Calculations on the Ti(V) defect in hexagonal vanadium diboride (1 out of 8) with PBE yield a density of states within about 0.4 eV of the Fermi energy of 0.404 states/eV per atom.
Calculations on the (11-20) surface of Mo2N in R-3m (4.3 Å film) with PBEsol yield a mean nearest-neighbour distance of 1.979 Å, a film thickness measured between the outermost atomic centers of 3.311 Å and a shortest interatomic contact of 1.942 Å.
With PBE, we obtain for body-centered cubic molybdenum a density of states within about 0.2 eV of the Fermi energy of 0.627 states/eV per atom and a Fermi-surface average of vF of 7.837 10⁵ m/s.
With r2SCAN, we obtain for A-type yttrium oxide in P-3m1 a mean electronic dielectric constant ε∞ of 4.112, a n∞ (orientational average) of 2.028 and a birefringence Δn (ne − no) of -0.050. Measurements on Y2O3 (Ia-3) find an electronic permittivity of 3.7 (square of refractive index). Measurements on Y2O3 (bixbyite, Ia-3) find a refractive index of 1.8892 (at 1000 nm).
Calculations on CsRbPdHgI6 in I-4m2 with LDA (remark: doubtful: it includes the strain energy of another functional's geometry) yield a mixing energy relative to Cs2PdHgI6 and Rb2PdHgI6 in the I4/mmm structure of -4.401 meV per atom.
Calculations on MgCd3O4 in Pm-3m with PBEsol (remark: doubtful: the cell and its end members may not have kept one structure) yield a mixing energy relative to CdO and MgO in the Fm-3m structure of 87.78 meV per atom.
With LDA, we obtain for the (11-20) InBAs2 surface in R3m (d_slab = 5.7 Å) a computed min. direct gap of 0.571 eV.
Calculations on TiCoNiAl in P4mm with MACE-MPA-0 (machine-learned potential) yield a lowest zone-center optical phonon frequency (negative if imaginary) of 165.2 cm^-1.
With PBE, we obtain for the (010) WGeSi surface in Cmcm (d_slab = 8.1 Å) a work function of 4.4 eV.
With PBE, we obtain for the neutral Va(N) defect (site 5 of 6) in InGa5N6 in P3m1 (36-atom supercell, referenced to the pure elements) an E_form of 3.4 eV.
Calculations on a neutral C interstitial in smithsonite (ZnCO3) in R-3c (40-atom cell) with PBEsol yield a largest displacement of a host atom of 0.730 Å.
Calculations on In3P2As in Imm2 with PET-MAD-S 1.6+D3(BJ) (machine-learned potential) yield a ΘD (elastic) of 261.7 K.
With HSE06, we obtain for Ge substituting for P in wurtzite InP in P63mc (5.56% Ge) a computed maximum gap around the Fermi energy of 0.768 eV, a cell spin magnetic moment of 1 Bohr magnetons and a highest spin magnetic moment among all atomic sites of 0.137 Bohr magnetons. Experimentally, InP (P63mc) has a band gap of 1.42 eV (nanostructure, 300 K, photoluminescence).
Calculations on the (11-20) surface of Ge6SiC in P3m1 (5.7 Å film) with PBEsol yield an E_surf of 0.8 J/m².
With r2SCAN, we obtain for the Al(Sn) defect in ThCoSn in P-62m (1 out of 9) a density of states within about 0.4 eV of the Fermi energy of 0.454 states/eV per atom.
With rigid-ion Morse (force field), we obtain for SnSi3O8 in Cmmm a volume of 9 Å3/atom.
Calculations on the neutral N(i) defect in Li3Ti8O16 in P-4m2 (27-atom supercell) with PBEsol yield a largest displacement of a host atom of 1.071 Å.
Calculations on Mg2GeSiN4 in Pc with PBE yield a mean nearest-neighbour (NN) distance of silicon for a coordination number of 4 of 1.765 Å.
Calculations on the (11-20) CdHgTe2 surface in P3m1 (d_slab = 9.1 Å) with optB88-vdW yield an EA of 3.8 eV.
With GFN1-xTB (tight binding), we obtain for the Cl(Se) defect in a sheet of NbWS3Se (25% Cl-doped) a density of states within about 0.4 eV of the Fermi energy of 0.495 states/eV per atom.
Calculations on a neutral Re vacancy (site 2 of 2) in ZrRe2 in P63/mmc (36-atom cell) with rSCAN yield a density of states within about 0.4 eV of the Fermi energy of 0.859 states/eV per atom.
Calculations on the (110) surface of MnCoNi2B2 in Fmm2 (7.2 Å film) with MACE-MPA-0 (machine-learned potential) yield an E_surf of 2.5 J/m².
Calculations on the (0001) hexagonal lanthanum oxide surface (d_slab = 6.0 Å) with PBEsol yield an ionization energy of 5.6 eV.
With PBEsol, we obtain for Ga3Al9O16N2 in P1 (long dopant–dopant distance) a unit-cell edge length a of 6.399 Å, a lattice parameter b of 7.423 Å, a c of 7.521 Å and a shortest N–N distance of 4.668 Å.